Within r2SCAN meta-GGA, Ni3CuAl2 in P3m1, no. 156 (+1.2% isotropic strain within the (11-20) plane) is found to have a lattice constant a of 2.653 Å, a lattice constant c of 11.92 Å, a density of 6.781 g/cm³, a mean distance to the nearest neighbour of 2.464 Å, a shortest distance from Ni to its first shell of neighbours of 2.446 Å and a longest distance from Ni to its first shell of neighbours of 2.653 Å.
Mg2CuScSe4 in I-4, no. 82 (pressure: 6 GPa) was studied in HSE06 hybrid DFT, where its lattice constant a equals 5.736 Å, its lattice constant c equals 11.31 Å, its density equals 4.221 g/cm³, its mean distance to the nearest neighbour equals 2.433 Å and its mean distance from the Sc site to its 4 nearest neighbours equals 2.516 Å.
Nb3Pd4Si4 in Immm, no. 71 was studied in r2SCAN meta-GGA, where its lattice constant a equals 3.873 Å, its lattice constant b equals 6.760 Å, its lattice constant c equals 12.81 Å, its density equals 8.085 g/cm³ and its mean distance to the nearest neighbour equals 2.451 Å.
Within HSE06 hybrid DFT, Rb2InGaAs2O in Cm, no. 8 (pressure: 1 GPa) is found to have a lattice constant a of 12.57 Å, a lattice constant b of 4.147 Å, a lattice constant c of 8.002 Å, a density of 4.837 g/cm³, a mean distance to the nearest neighbour of 2.443 Å and a shortest distance from Rb to its first shell of neighbours of 3.058 Å.
TaPd9Ga2 in P4/mmm, no. 123 was studied in r2SCAN meta-GGA, where its lattice constant a equals 3.908 Å, its lattice constant c equals 11.68 Å, its density equals 11.90 g/cm³ and its mean distance to the nearest neighbour equals 2.727 Å.
γ-N was studied in HSE06+D3 (remark: doubtful: two programs disagree under rev-vdW-DF2), where its lattice constant a equals 3.982 Å.
Within r2SCAN meta-GGA, SrLaZn2Si2 in P-3m1, no. 164 (+0.75% isotropic strain within the (0001) plane) is found to have a lattice constant a of 4.266 Å, a lattice constant c of 8.914 Å, a density of 4.886 g/cm³, a mean distance to the nearest neighbour of 2.745 Å, a shortest distance from Zn to its first shell of neighbours of 2.464 Å and a longest distance from Zn to its first shell of neighbours of 2.464 Å.
CaH2 in P4_2/mnm, no. 136 was studied in r2SCAN meta-GGA, where its lattice constant a equals 5.081 Å, its lattice constant c equals 3.654 Å, its density equals 1.482 g/cm³, its mean distance to the nearest neighbour equals 2.241 Å and its shortest distance from Ca to another atom equals 2.241 Å. Measurements on CaH2 (distorted PbCl2 type, Pnma) find a density of 1.9 g/cm³.
U2Ni2In in P4/mbm, no. 127 (+1.6% isotropic strain within the (001) plane) was studied in GGA-PBEsol, where its lattice constant a equals 7.568 Å, its lattice constant c equals 3.192 Å, its density equals 12.87 g/cm³, its mean distance to the nearest neighbour equals 2.755 Å, its shortest distance from U to its first shell of neighbours equals 2.699 Å and its longest distance from U to its first shell of neighbours equals 2.773 Å. Experiment gives unstrained U2Ni2In (Mo2FeB2 type, P4/mbm) a = 7.39, c = 3.576 Å (powder, X-ray diffraction).
Ba3NiO4 in R-3c, no. 167 was studied in GGA-PBEsol, where its lattice constant a equals 7.738 Å, its lattice constant c equals 16.49 Å, its density equals 6.229 g/cm³, its mean distance to the nearest neighbour equals 2.258 Å, its shortest distance from O to its first shell of neighbours equals 1.812 Å and its longest distance from O to its first shell of neighbours equals 2.704 Å.
Pt4MgGa5 in Cm, no. 8 (uniaxial strain ε = -1% along [001]) was studied in r2SCAN meta-GGA, where its lattice constant a equals 12.93 Å, its lattice constant b equals 4.240 Å, its lattice constant c equals 7.243 Å, its density equals 11.62 g/cm³, its mean distance to the nearest neighbour equals 2.553 Å and its shortest distance from Pt to its first shell of neighbours equals 2.508 Å.
YLuCl2Br4 in C2 (+0.75% biaxial strain in the (001) plane) was studied in HSE06+D3, where its lattice constant a equals 7.150 Å, its lattice constant b equals 12.04 Å, its lattice constant c equals 6.962 Å, its density equals 3.837 g/cm³, its mean distance to the nearest neighbour equals 2.688 Å and its shortest distance from Y to its first shell of neighbours equals 2.645 Å.
Li14P2N6O3 in P-3 (+1.2% biaxial strain in the (0001) plane) was studied in r2SCAN meta-GGA, where its lattice constant a equals 5.693 Å, its lattice constant c equals 7.896 Å, its density equals 2.182 g/cm³, its mean distance to the nearest neighbour equals 1.861 Å, its shortest distance from O to its first shell of neighbours equals 1.749 Å and its longest distance from O to its first shell of neighbours equals 2.015 Å. Measurements on unstrained Li14P2N6O3 (P-3) find a = 5.688, c = 8.085 Å (powder X-ray diffraction).
BaLaAgS3 in Cmcm, no. 63 was studied in r2SCAN meta-GGA, where its lattice constant a equals 4.254 Å, its lattice constant b equals 13.78 Å, its lattice constant c equals 10.78 Å, its density equals 5.045 g/cm³ and its mean distance to the nearest neighbour equals 2.702 Å.
Within HSE06 hybrid DFT, Pb4Sn2S3Se3 in Cm, no. 8 (-0.5% isotropic strain within the (100) plane) is found to have a lattice constant a of 22.29 Å, a lattice constant b of 4.230 Å, a lattice constant c of 7.442 Å, a density of 7.011 g/cm³, a mean distance to the nearest neighbour of 2.825 Å and a shortest distance from Se to its first shell of neighbours of 2.790 Å.
NaGeSb in P6_3mc, no. 186 was studied in r2SCAN meta-GGA, where its lattice constant a equals 4.047 Å, its lattice constant c equals 11.76 Å, its density equals 4.329 g/cm³ and its mean distance to the nearest neighbour equals 2.854 Å.